Calculated properties

Cs2VF2I4 [#139] / BEEF-vdW / hole effective mass (harmonic mean over directions): 1.089 m_0 / maximum local spin moment: 0.996 μB
Au3AgIn5 [I-4m2] / MS2 / formation enthalpy: -0.23 eV per atom
Xe [#194], at 4 GPa / r2SCAN+D3(BJ) / calculated Eg^dir: 7.318 eV; vs lab value: Xe (Fm-3m) at ambient pressure: band gap = 9.3 eV (exciton series limit in absorption and reflection)
HCl [#225], at 1.5 GPa / rev-vdW-DF2 / calculated bandgap: 0.00 eV
AgAlO2 [P63/mmc], +2.4% biaxial strain in the (11-20) plane, other dimensions held / HSE06 hybrid DFT / strong-absorption edge at α = 10 × 10⁴ cm⁻¹: 4.181 eV / reflectivity at 589 nm: 13.34 % / RI at 589 nm: 2.151 / extinction coefficient at 589 nm: 0.000 / RI at 193 nm: 1.577 / extinction coefficient at 193 nm: 1.256
Ir5Ga3 [#65] / r2SCAN meta-GGA / crystallographic density Dx: 17.15 g/cm³ / ⟨dNN⟩: 2.605 Å / unit-cell parameter a: 6.962 Å / unit cell dimension b: 8.173 Å / length of lattice vector c: 3.982 Å / Ir-site bond distance averaged over the first neighbor shell: 2.792 Å
VCu6In [P4/mmm] / r2SCAN+rVV10 (remark: not the ground state) / volume per atom: 13.0 Å³ per atom
C16H12N8Te2 [#2] / rVV10 (remark: doubtful) / hole effective mass (harmonic mean over directions): 3.520 m_0
Zr2WAl [#123], on the lattice of Ti2WAl / optPBE-vdW / average DOS within approximately ±0.2 eV of the Fermi level: 0.583 states/eV per atom / Fermi velocity averaged over the Fermi surface: 4.450 10⁵ m/s / isotropic shear modulus μ (Hill approximation): 79.95 GPa / Hill Young's modulus EH: 215.3 GPa / elastic tensor component C11: 318.9 GPa / elastic tensor component C12: 213.5 GPa
CTe2 [#136], at 1 GPa / HSE06+D3 / calculated bandgap: 0.97 eV
NiAg3 [#139] / r2SCAN meta-GGA (remark: doubtful) / ⟨dNN⟩: 2.791 Å / Ag-site bond length averaged over the 12 nearest neighbours: 2.800 Å
Mg3N2 [#164], +1.5% biaxial strain in the (11-20) plane / BLYP / me*: 0.17 m_0